First-principles data

With PBEsol on HSE06 bands+SOC, we obtain for 2H-tungsten(IV) sulfide (under 1.5 GPa) an orientation-averaged electron mobility at 300 K of 265.0 cm²/(V s), an electron mobility (⊥ c, 300 K) of 258.6 cm²/(V s), an electron mobility along the c axis at 300 K of 277.9 cm²/(V s), a μh (300 K, directional average) of 1128 cm²/(V s), a μh in the basal plane at 300 K of 1341 cm²/(V s) and a hole mobility μh along [001] at 300 K of 700.4 cm²/(V s).

Calculations on MgZrN2 in R-3m (+2% biaxial strain in the (0001) plane) with PBEsol on HSE06 bands+SOC yield an orientation-averaged electron mobility at 300 K of 240.2 cm²/(V s), an electron mobility (strain-plane average, 300 K) of 241.7 cm²/(V s), an out-of-plane electron mobility at 300 K under in-plane strain of 237.2 cm²/(V s), a μh (300 K, directional average) of 47.01 cm²/(V s), an average hole mobility in the strained plane at 300 K of 28.00 cm²/(V s) and a component of the hole mobility tensor normal to the strained plane at 300 K of 85.02 cm²/(V s).

Calculations on InAl2P2As in I-4m2 (-1.5% biaxial strain in the (110) plane) with PBEsol on HSE06 bands+SOC yield an orientation-averaged electron mobility at 300 K of 410.6 cm²/(V s), an electron mobility (strain-plane average, 300 K) of 352.2 cm²/(V s), an out-of-plane electron mobility at 300 K under in-plane strain of 527.5 cm²/(V s), a μh (300 K, directional average) of 311.2 cm²/(V s), an average hole mobility in the strained plane at 300 K of 340.8 cm²/(V s) and a component of the hole mobility tensor normal to the strained plane at 300 K of 252.0 cm²/(V s).

With PBEsol on HSE06 bands+SOC, we obtain for RuGa2 in Fddd (under 9 GPa) an orientation-averaged electron mobility at 300 K of 16.42 cm²/(V s) and a μh (300 K, directional average) of 752.5 cm²/(V s). In experiments on RuGa2 (Fddd), the hole mobility is 129 cm²/(V s) (polycrystal, 95% dense, 1.1e+18 carriers per cm³, 300 K, Hall mobility, Hall effect).

With PBEsol on HSE06 bands+SOC, we obtain for BSi2P in I-42d (uniaxially strained by -1.2% along [100]) (remark: doubtful) an orientation-averaged electron mobility at 300 K of 992.2 cm²/(V s), an electron mobility parallel to the applied stress at 300 K of 665.7 cm²/(V s), an average μe perpendicular to the stress direction at T = 300 K of 1156 cm²/(V s), a μh (300 K, directional average) of 1084 cm²/(V s), a μh along the stress axis at 300 K of 1015 cm²/(V s) and a mean hole mobility transverse to the applied stress at 300 K of 1118 cm²/(V s).

Calculations on TiAuGa in F-43m (biaxial ε∥ = -2.4%, (001) plane) with PBEsol on HSE06 bands+SOC yield an orientation-averaged electron mobility at 300 K of 246.2 cm²/(V s), an electron mobility (strain-plane average, 300 K) of 237.7 cm²/(V s), an out-of-plane electron mobility at 300 K under in-plane strain of 263.4 cm²/(V s), a μh (300 K, directional average) of 80.97 cm²/(V s), an average hole mobility in the strained plane at 300 K of 91.87 cm²/(V s) and a component of the hole mobility tensor normal to the strained plane at 300 K of 59.16 cm²/(V s).

With PBEsol on HSE06 bands+SOC, we obtain for Ga2AlP2As in P3m1 an orientation-averaged electron mobility at 300 K of 277.7 cm²/(V s), an electron mobility (⊥ c, 300 K) of 276.8 cm²/(V s), an electron mobility along the c axis at 300 K of 279.4 cm²/(V s), an electron mobility (strain-plane average, 300 K) of 276.8 cm²/(V s), an out-of-plane electron mobility at 300 K under in-plane strain of 279.4 cm²/(V s) and a μh (300 K, directional average) of 253.5 cm²/(V s).

With PBEsol on HSE06 bands+SOC, we obtain for ZrPbO4 in Cmmm an orientation-averaged electron mobility at 300 K of 250.3 cm²/(V s).

Calculations on Ga2BP3 in I-4m2 with PBEsol on HSE06 bands+SOC yield an orientation-averaged electron mobility at 300 K of 227.5 cm²/(V s), an electron mobility (⊥ c, 300 K) of 339.1 cm²/(V s), an electron mobility along the c axis at 300 K of 4.336 cm²/(V s), a μh (300 K, directional average) of 616.8 cm²/(V s), a μh in the basal plane at 300 K of 605.6 cm²/(V s) and a hole mobility μh along [001] at 300 K of 639.1 cm²/(V s).

Calculations on ZrSSe in P3m1 with PBEsol on HSE06 bands+SOC yield an orientation-averaged electron mobility at 300 K of 30.67 cm²/(V s), an electron mobility (⊥ c, 300 K) of 38.17 cm²/(V s), an electron mobility along the c axis at 300 K of 15.67 cm²/(V s), a μh (300 K, directional average) of 69.73 cm²/(V s), a μh in the basal plane at 300 K of 89.89 cm²/(V s) and a hole mobility μh along [001] at 300 K of 29.41 cm²/(V s).

Calculations on LiYSe2 in I41/amd with PBEsol on HSE06 bands+SOC yield an orientation-averaged electron mobility at 300 K of 56.21 cm²/(V s), an electron mobility (⊥ c, 300 K) of 71.61 cm²/(V s), an electron mobility along the c axis at 300 K of 25.41 cm²/(V s), a μh (300 K, directional average) of 42.12 cm²/(V s), a μh in the basal plane at 300 K of 38.04 cm²/(V s) and a hole mobility μh along [001] at 300 K of 50.27 cm²/(V s).

With PBEsol on HSE06 bands+SOC, we obtain for zinc-blende AlAs in F-43m (+0.5% biaxial strain in the (111) plane) an orientation-averaged electron mobility at 300 K of 465.6 cm²/(V s), an electron mobility (strain-plane average, 300 K) of 476.5 cm²/(V s), an out-of-plane electron mobility at 300 K under in-plane strain of 443.8 cm²/(V s), a μh (300 K, directional average) of 238.8 cm²/(V s), an average hole mobility in the strained plane at 300 K of 151.2 cm²/(V s) and a component of the hole mobility tensor normal to the strained plane at 300 K of 413.9 cm²/(V s). In experiments on unstrained AlAs (cubic, F-43m), the electron mobility is 180 cm²/(V s) (300 K). In experiments on unstrained AlAs (zincblende, F-43m), the hole mobility is 100 cm²/(V s).